First-principles data

HSEsol predicts that KAu3S2 (space group P-3m1) has a theoretical smallest direct band-gap energy E_g,dir of 2.70 eV and a density of 7.15 g/cc.

r2SCAN+rVV10 predicts that CsC3N3Se3 (space group C2/c) has a theoretical smallest direct band-gap energy E_g,dir of 1.73 eV.

DFT-HSE06 predicts that KAsF6 (space group R-3) has a theoretical smallest direct band-gap energy E_g,dir of 8.53 eV, a density of 2.52 g/cc and an energy relative to competing phases of -235 meV atom⁻¹.

DFT-HSE06 predicts that NSe2Br3 (space group Fmm2) has a theoretical smallest direct band-gap energy E_g,dir of 2.16 eV.

DFT-HSE06 gives fluorite CdF2 (space group Fm-3m) a theoretical smallest direct band-gap energy E_g,dir of 5.80 eV. In the lab, it shows a smallest direct gap of 8.4 eV.

r2SCAN+rVV10 gives monoclinic Bi1 Br3 Cs4 (space group C2/m) a theoretical smallest direct band-gap energy E_g,dir of 0.57 eV.

DFT-r2SCAN gives rhombohedral F6 Mn1 Pt1 (space group R-3) a theoretical smallest direct band-gap energy E_g,dir of 1.57 eV.

DFT-HSE06 gives delafossite CuScO2 (space group R-3m) a theoretical smallest direct band-gap energy E_g,dir of 3.64 eV. In experiments on CuScO2 (R-3m), the optical gap is 3.88 eV (3-layer polytype, powder, UV-vis absorption spectra).

DFT-r2SCAN gives BaCd(CO3)2 (space group R-3c) a theoretical smallest direct band-gap energy E_g,dir of 4.41 eV.

DFT-HSE06 predicts that monoclinic Se2 Te1 Th1 (space group P2_1/m) has a theoretical smallest direct band-gap energy E_g,dir of 1.40 eV.

DFT-HSE06 predicts that hexagonal S3 Sr2 Th1 (space group P6_3/mmc) has a theoretical smallest direct band-gap energy E_g,dir of 0.34 eV.

r2SCAN+U gives LiV2OF7 (space group Imm2) a theoretical smallest direct band-gap energy E_g,dir of 1.43 eV.